* CaZnCl₄, sheet: PBE calculated minimum direct band gap 4.224 eV
* MgZnO₂ (P4/mmm), -1.5% biaxial strain in the (100) plane: GW (G0W0@PBE) calculated minimum direct band gap 4.305 eV [lab value: MgZnO2 (alloy, P63mc): band gap = 4.5 eV (film)]
* zinc-blende GaAs (F-43m): PBE (remark: doubtful: the gap is so narrow that the bands may be crossed or inverted) calculated minimum direct band gap 0.134 eV [lab value: band gap = 1.42 eV (298 K, direct)]
* wurtzite aluminium arsenide, +3% biaxial strain in the (0001) plane, other dimensions held: GW (G0W0@PBE) calculated minimum direct band gap 1.896 eV [lab value: unstrained AlAs (zincblende, F-43m): smallest direct gap = 3.03 eV (300 K, excitonic gap, photoluminescence)]
* Cd₃ZnTe₄ (P4̄3m): r2SCAN calculated minimum direct band gap 1.147 eV
* SnPtS₄ (P3̄m1), +2.25% biaxial strain in the (0001) plane, other dimensions held: PBE+D3(BJ) calculated minimum direct band gap 1.190 eV
* HfZrO4 (Pc), -1.5% biaxial strain in the (001) plane, other dimensions held: GLLB-SC calculated minimum direct band gap 7.405 eV
* GeSi3 (P3m1): r2SCAN calculated minimum direct band gap 1.012 eV
* CuInBr₄ (C2/m), at 2 GPa: LDA calculated minimum direct band gap 0.436 eV
* Ga₃AlN₄ (P3m1), -1.6% uniaxial strain along [0001]: LDA calculated minimum direct band gap 2.469 eV [lab value: Ga3AlN4 (alloy, P63mc): band gap = 3.95 eV (film, 106 nm, 300 K, spectroscopic ellipsometry)]
* 2H-WSSe (P6₃mc), +2% biaxial strain in the (0001) plane, other dimensions held: GFN1-xTB (tight binding) calculated minimum direct band gap 1.788 eV [lab value: WSSe (alloy, P63/mmc): optical gap = 1.77 eV (1 layer, micro-photoluminescence peak)]
* InAl₂N₃ (P3m1), -1.5% biaxial strain in the (0001) plane: GW (G0W0@PBE) calculated minimum direct band gap 2.019 eV
* wurtzite MgTe (P63mc), started as Cmc21: GW (G0W0@LDA) calculated minimum direct band gap 3.580 eV [lab value: band gap = 3.49 eV (β, wurtzite, direct)]
* tetragonal perovskite lead(II) titanate, -1.6% biaxial strain in the (001) plane: HSE03 calculated minimum direct band gap 3.699 eV
* Bi5SbS9, sheet, +2% biaxial strain in its plane: PBEsol calculated minimum direct band gap 0.854 eV
* 3R-moly disulfide (R3m): LDA calculated minimum direct band gap 1.838 eV
* CdHgSSe (R3m): HSE06 calculated minimum direct band gap 0.789 eV
* Ge₄S₂SeTe (Pm), +2% uniaxial strain along [100], other dimensions held: HSE06@PBE calculated minimum direct band gap 1.316 eV
* InGa₃N₄ (P3m1): r2SCAN calculated minimum direct band gap 0.640 eV [lab value: InGa3N4 (alloy, P63mc): band gap = 2.55 eV (film, 105 nm, 295 K, optical transmission)]
* Ga₅P₄As (Imm2): HSE06@PBE calculated minimum direct band gap 2.078 eV [lab value: GaP0.8As0.2 (alloy, F-43m): smallest direct gap = 2.44 eV (polycrystal, 1e+17 carriers per cm³, 300 K, electroreflectance)]
* MgZn3Se4 (P3m1), +3% biaxial strain in the (0001) plane: HSE06 calculated minimum direct band gap 2.191 eV
* dolomite-type MgB₂SnO₆: HSE06@PBE calculated minimum direct band gap 5.885 eV
* pyrite FeS2 (Pa-3): HSE06 calculated minimum direct band gap 1.904 eV
* Pb2ZrTiO6 (P4/mmm): HSE03 calculated minimum direct band gap 3.120 eV
* Mg₂SSe (P4̄m2), +2% biaxial strain in the (001) plane: GW (G0W0@LDA) calculated minimum direct band gap 4.097 eV
* SiGeO₄ (Cmmm), +1.5% uniaxial strain along [001]: PBE calculated minimum direct band gap 2.536 eV
* La2GeSiO7 (Cm): PBE calculated minimum direct band gap 4.321 eV
* Ba₂SnTiO₆ (Fm3̄m): rSCAN calculated minimum direct band gap 3.398 eV
* vacancy-ordered double perovskite Rb2SnBr6 (Fm-3m), -2.25% biaxial strain in the (001) plane, other dimensions held: HSE06@PBE calculated minimum direct band gap 2.126 eV
* Ge3N2O3 (Cmc21): HSE06@PBE calculated minimum direct band gap 2.739 eV
* SiGe (P3m1), +3.6% biaxial strain in the (0001) plane, other dimensions held: LDA (remark: doubtful: the gap is so narrow that the bands may be crossed or inverted) calculated minimum direct band gap 0.147 eV
* Sr₂PbZrO₆ (Fm3̄m): HSE06@PBE calculated minimum direct band gap 4.502 eV